DFT results

| Crystal | Symmetry | System | Theory | Remark | Result | measured |
|---|---|---|---|---|---|---|
| MgZn2S2Se | P3m1 | (0001) in-plane biaxial strain of -3% | PET-OMAD-S+D3(BJ) (machine-learned potential) | - | energy relative to the unstrained structure 15.55 meV per atom; mean in-plane normal stress in the tension-positive convention -4.108 GPa | - |
| BaIn4Si3 | P4/mmm | uniaxial [100] strain of +0.8% | PET-MAD-S 1.6 (machine-learned potential) | - | volume 26 Å³ per atom | - |
| Pb2BiNbO6 | P4/mmm | - | PBE | - | average DOS within approximately ±0.2 eV of the Fermi level 0.193 states/eV per atom | - |
| W2Mo2S5Se3 | P3m1 | (0001) in-plane biaxial strain of +1.5% | HSE06@PBE | doubtful: the step to a band edge, which was taken from another method's bands, may not hold here | calculated band gap 0.7 eV | - |
| TaHfW2N4 | Pmm2 | Pmm2 chemical order, 67% hetero-pairs | r²SCAN | - | volume 11 Å³ per atom | - |
| YSc2In2N5 | Imm2 | -1% biaxial strain in the (001) plane | PBEsol | - | conduction-band effective mass 0.27 m0 | - |
| monoclinic sodium hydroxide | - | uniaxial [010] strain of -1.5% | PET-OMAD-S (machine-learned potential) | - | volume 10 Å³ per atom | unstrained NaOH (P21/m): volume = 10.98 Å³/atom (diffraction) |
| thallium chloride | F-43m | - | revPBE | - | conduction-band effective mass 0.74 m0 | TlCl (phase not stated): electron mass = 0.551 m_e (polaron mass, at 5 K or lower, cyclotron resonance) |
| MnP-type NiSi | Pnma | - | PET-OMAD-S (machine-learned potential) | - | volume 12 Å³ per atom | volume = 12.10 Å³/atom (diffraction) |
| cubic CaTiO3 | Pm-3m | - | LDA | - | conduction-band effective mass 0.52 m0 | - |
| titanium dioxide | Pnma | (001) in-plane biaxial strain of -1.5% | PBEsol | - | calculated band gap 3.1 eV | unstrained TiO2 (tetragonal): band gap = 3.05 eV |
| Pb3P2As4Cl4 | P3m1 | - | LDA | doubtful | average DOS within approximately ±0.4 eV of the Fermi level 0.229 states/eV per atom | - |
| Sn2TiGeS4Se4 | C2 | in the Sn2SiGeS4Se4 lattice | SCAN | - | harmonic mean of the directional hole effective masses 0.768 m0 | - |
| Bi2ZrWO8 | C2 | (010) in-plane biaxial strain of -2.4% | MACE-MPA-0 (machine-learned potential) | - | volume 14 Å³ per atom | - |
| W2Nb2SeTe7 | Pm | - | rev-vdW-DF2 | - | volume 25 Å³ per atom | - |
| silver chloride | P6_3mc | - | MACE-MPA-0+D3(BJ) (machine-learned potential) | - | Hill shear modulus 0.49 GPa; isotropic Young's modulus in the Voigt–Reuss–Hill (VRH) scheme 1.46 GPa; c11 35.76 GPa; c12 35.08 GPa; c13 35.38 GPa; c33 39.63 GPa | AgCl (Fm-3m): Young's modulus = 19.99 GPa (single crystal); AgCl (face centered cubic, Fm-3m): shear modulus = 7.099 GPa |
| BaVSi3O9 | Cc | - | r²SCAN | - | highest spin moment of any atom 0.990 μ_B | - |
| IrCo3GeSi3 | R3 | - | SevenNet-l3i5 (machine-learned potential) | - | c44 58.76 GPa; VRH Poisson's ratio 0.336; polycrystalline longitudinal sound velocity 5.144 km/s; polycrystalline shear wave velocity 2.555 km/s; Debye temperature from elastic constants 372.9 K | - |
| Co4HfTiGe4 | Cmmm | - | PBE | - | lowest zone-center optical phonon frequency (negative if imaginary) 54.35 cm⁻¹ | - |
| ReSTe | R3m | - | PBEsol | doubtful: it includes the strain energy of another functional's geometry | enthalpy of formation -0.1 eV per atom | - |
| W2MoN3 | P-6m2 | - | rSCAN | - | average DOS within approximately ±0.2 eV of the Fermi level 0.539 states/eV per atom | - |
| Ga4Al3As7 | Cm | Cm chemical order, 52% hetero-pairs | r²SCAN | - | ρ 4.598 g cm⁻³; mean distance to the closest neighbouring atom 2.454 Å; lattice parameter a 17.46 Å; cell parameter along the b axis 4.014 Å; c lattice constant 9.821 Å; conventional unit cell angle β 111.9 deg | - |
| manganese silicon nitride | Pna2_1 | +1% biaxial strain parallel to (010), zero out-of-plane strain | r²SCAN | - | net spin moment 0.0 μ_B/atom | - |
| LiCd | Fd-3m | on the lattice of LiAl | PET-OMat-S (machine-learned potential) | - | lowest zone-center optical phonon frequency (negative if imaginary) 157.9 cm⁻¹ | - |